LDA run on SnGa2MgN4 (Pmm2, no. 25) finished: calculated minimum direct energy gap = 0.537 eV
GW (G0W0 from r2SCAN) run on Zr6Ag7F31 (R-3, no. 148), [11-20] axis strained uniaxially by -1% finished: calculated minimum direct energy gap = 5.838 eV
evGW0@r2SCAN run on SnCdK2Cl6 (R3, no. 146) finished: calculated minimum direct energy gap = 4.892 eV
TPSSh run on GeSi5 (P2/c, no. 13), under biaxial strain of +3% in the (001) plane finished: calculated minimum direct energy gap = 0.630 eV
HSE12 run on Ta3SBr7 (Cm, no. 8), under uniaxial strain of +3% in the [010] direction, other dimensions fixed finished: calculated minimum direct energy gap = 1.873 eV, median optical transition energy E_med = 6.867 eV
GW (G0W0 from r2SCAN) run on CdAuTlS2 (P2/c, no. 13), in the TlAgCdS2 lattice finished: calculated minimum direct energy gap = 2.261 eV
PBEsol run on RbAuO2 (Cmcm) finished: calculated minimum direct energy gap = 1.825 eV
HSE06 run on ordered CaSb1.5As0.5P (P1, no. 1) finished: calculated minimum direct energy gap = 0.741 eV
WC run on α-Al4SiC4, biaxially strained by -3% in the (0001) plane, cell otherwise fixed finished: calculated minimum direct energy gap = 1.698 eV; vs expt.: unstrained Al4SiC4 (hexagonal wurtzite-type Al4SiC4, P63mc): smallest direct gap 3.2 eV (phase modulated spectroscopic ellipsometry)
evGW0@r2SCAN run on Sb2SnTeSe4 (P1, no. 1) finished: calculated minimum direct energy gap = 2.038 eV
HISS run on SnCoMnTi (F-43m, no. 216) finished: calculated minimum direct energy gap = 1.877 eV, G_Hill = 146.0 GPa, modulus of elasticity (Hill average) = 355.9 GPa, second-order elastic constant C11 = 393.0 GPa, second-order elastic constant C12 = 119.6 GPa, second-order elastic constant C44 = 152.6 GPa
r2SCAN run on rh-indium(III) oxide finished: calculated minimum direct energy gap = 1.808 eV; vs expt.: In2O3 (Ia-3): band gap 2.6 eV
RS-DDH run on CsBrCl6 (C2/m, no. 12) finished: calculated minimum direct energy gap = 3.847 eV
PBE0@PBE run on InGa2Al3N6 (P3m1), -2.25% biaxial strain in the (0001) plane finished: calculated minimum direct energy gap = 2.870 eV
GW (G0W0 from HSE06) run on ordered In0.2Al0.8P0.2Sb0.8 (I-4, no. 82) finished: calculated minimum direct energy gap = 2.164 eV
HSEsol run on HfZr2SrBa2O9 (P-3m1, no. 164) finished: calculated minimum direct energy gap = 5.034 eV
HSE06 run on platinum diselenide (P2_1/c, no. 14) finished: calculated minimum direct energy gap = 1.983 eV
LDA run on IrKTe2 (R-3m, no. 166) finished: calculated minimum direct energy gap = 0.887 eV
TASK run on Ga2Ca2O5 (Ima2, no. 46), under biaxial strain of +2% in the (001) plane finished: calculated minimum direct energy gap = 3.570 eV
HSE06 run on CuSc5Se6S2 (R3m, no. 160) finished: calculated minimum direct energy gap = 1.938 eV
LDA run on TlLiO (C2/m, no. 12) finished: calculated minimum direct energy gap = 0.783 eV
HSEsol run on ordered MgS0.5Se0.25Te0.25 (P-4m2, no. 115) finished: calculated minimum direct energy gap = 2.603 eV, hole conductivity effective mass (directional harmonic mean) = 0.623 m_e
optB86b-vdW+U run on NaNCO (Cmcm, no. 63) finished: calculated minimum direct energy gap = 4.794 eV
HSE06 run on Cu3Al3SeS5 (P31m, no. 157), in the Sc3Cu3SeS5 lattice finished: calculated minimum direct energy gap = 2.262 eV, hole conductivity effective mass (directional harmonic mean) = 0.919 m_e